Calculated properties

HSE06 gives hexagonal AlBN2 (P-6m2) a theoretical band gap of 3.30 eV.
SCAN predicts that ScTe (P63/mmc) has a volume of 25.4 Å³ per atom. When it is measured, the volume is 24.71 Å³/atom (293 K, diffraction).
r2SCAN+D3(BJ) gives Al2SiO5 (Cmcm) (remark: doubtful: it includes the strain energy of another functional's geometry) a formation energy of -3.19 eV per atom. As measured, Al2SiO5 (sillimanite, Pnma) has a formation enthalpy of -2587.8 kJ/mol (298 K).
GGA-PBEsol predicts that tetragonal Ti2CrMoAl12 (P4/mmm) has a density of states within about 0.4 eV of the Fermi level of 0.423 states/eV per atom, a spin polarisation near the Fermi level of 3.51 % and a largest spin moment on one atom of 1.684 μB.